We ran DFT-HSE06 on YZrSn2 (No. 6) and found that its average volume per atom is 25 Å3/atom.

We ran LAK on Pb3Sn3S4Se2 (P3m1) (-1% uniaxial strain along [0001]) (remark: doubtful: it relaxed to a cell whose proportions differ from the given one's by over 8%) and found that its average volume per atom is 30 Å3/atom.

We ran DFT (LDA) on Ti3Cu (Pm-3n) and found that its average volume per atom is 14 Å3/atom. In experiments on Ti3Cu (P4/mmm), the volume is 15.53 Å³/atom (diffraction).

When YNiP2 (No. 119) is calculated with SOGGA11, the DOS within ~0.2 eV of EF is 0.344 states/eV per atom, the average electron speed at the Fermi level is 5.672 10⁵ m/s, the unscreened plasma energy averaged over polarisation directions is 4.218 eV, the Drude ħω_p (ab-plane component) is 4.168 eV, the free-carrier plasma energy in the c direction is 4.315 eV and the orientation-averaged ρλ product is 16.50 10⁻¹⁶ Ω m².

We ran DFT-r2SCAN on AgTlSnCl3F3 (P1) and found that its density ρ is 4.537 g/cm3, its average nearest-neighbor distance ⟨dNN⟩ is 2.281 angstrom, its lattice parameter a is 6.122 angstrom, its b lattice parameter is 6.146 angstrom, its lattice parameter c is 6.542 angstrom and its avg. NN distance (F) is 1.982 angstrom.

When AlB3AsSb3 (No. 25) is calculated with DFT (LDA), the formation energy is 0.3 eV atom⁻¹.

When Nb8Sn (No. 69) is calculated with SevenNet-l3i5 (machine-learned potential), the arithmetic mean of the Voigt and Reuss shear moduli is 15.10 GPa, the Young's modulus (Voigt–Reuss–Hill average) is 43.97 GPa, the ν (Hill average) is 0.456, the longitudinal acoustic velocity (polycrystalline average) is 4.665 km/s, the vt (polycrystal) is 1.332 km/s and the ΘD (elastic) is 170.4 K.

We ran DFT-PBEsol on YNi3Ga2 (No. 65) and found that its incompressibility is 143 GPa.

When ordered PtSSe0.5Te0.5 (No. 156) is calculated with rev-vdW-DF2, the elastic tensor component C33 is 30.88 GPa, the elastic tensor component C44 is 21.83 GPa and the ν (Hill average) is 0.252.

When Cd5HgS4Te2 (P3m1) is calculated with PET-OMat-S (machine-learned potential), the arithmetic mean of the Voigt and Reuss shear moduli is 15.52 GPa, the Young's modulus (Voigt–Reuss–Hill average) is 41.64 GPa, the elastic tensor component C11 is 63.62 GPa, the elastic tensor component C12 is 34.49 GPa, the elastic tensor component C13 is 30.30 GPa and the elastic tensor component C33 is 76.18 GPa.

When Ti3Ni3In2Ga (Amm2) is calculated with MACE-MPA-0 (machine-learned potential), the formation energy is -0.4 eV atom⁻¹.

We ran HSEsol on Co3In2B2 (Cmmm) and found that its net magnetization is 0.5 μB per atom.

When CuAg3Br4Cl4 (C2/m) is calculated with rVV10, the density ρ is 4.530 g/cm3, the average nearest-neighbor distance ⟨dNN⟩ is 2.489 angstrom, the lattice parameter a is 13.73 angstrom, the lattice parameter c is 7.280 angstrom and the conventional unit-cell parameter β is 121.3 degrees.

We ran PET-OMAD-S (machine-learned potential) on La4Cd3Ga (No. 166) and found that its lowest Γ-point phonon frequency excluding acoustic modes (imaginary reported as negative) is 29.25 1/cm.

When ordered AgGaSe0.5S0.5Te (No. 5) (+1% biaxial strain in the (001) plane) is calculated with DFT-r2SCAN, the average volume per atom is 27 Å3/atom.

We ran DFT-r2SCAN on TiAgZnIn (No. 35) and found that its average volume per atom is 17 Å3/atom.

We ran DFT-r2SCAN on α-bismuth sesquioxide (No. 14) (at 5 GPa) and found that its ε(0) is 32. Experimentally, Bi2O3 (P21/c) at ambient pressure has a static permittivity of 18.2 (298 K, at 2 MHz).

We ran DFT (LDA) on ordered Sn0.4375Si0.5625 (No. 160) (on the lattice of Ge7Si9) and found that its theoretical bandgap is 0.0 eV.

When CdZn2S2Se (No. 160) is calculated with Stillinger-Weber (force field), the average volume per atom is 22 Å3/atom.

We ran GW (G0W0 from PBE) on PtTeBr2 (No. 11) (on the lattice of PtTeCl2) and found that its theoretical smallest direct gap is 1.904 eV.

When ordered InSe0.5S0.5 (No. 10) is calculated with DFT-r2SCAN, the average volume per atom is 26 Å3/atom.

We ran DFT (LDA) on K2PbSnP2 (P3m1) and found that its elastic tensor component C13 is 17.75 GPa, its elastic tensor component C33 is 46.28 GPa, its elastic tensor component C44 is 18.92 GPa, its ν (Hill average) is 0.236, its longitudinal acoustic velocity (polycrystalline average) is 3.622 km/s and its vt (polycrystal) is 2.129 km/s.

When ordered Ga1.5Al0.5NP (No. 8) (+1.5% uniaxial strain along [010], other dimensions held) is calculated with DFT-HSE06, the theoretical smallest direct gap is 0.924 eV, the strain energy Es is 2.494 meV per atom and the stress along the uniaxial loading direction (positive for tension) is 3.429 GPa.

We ran rVV10 on Bi3AsO4F4 (No. 1) (remark: without LO-TO splitting) and found that its highest Γ-point phonon frequency is 685 1/cm.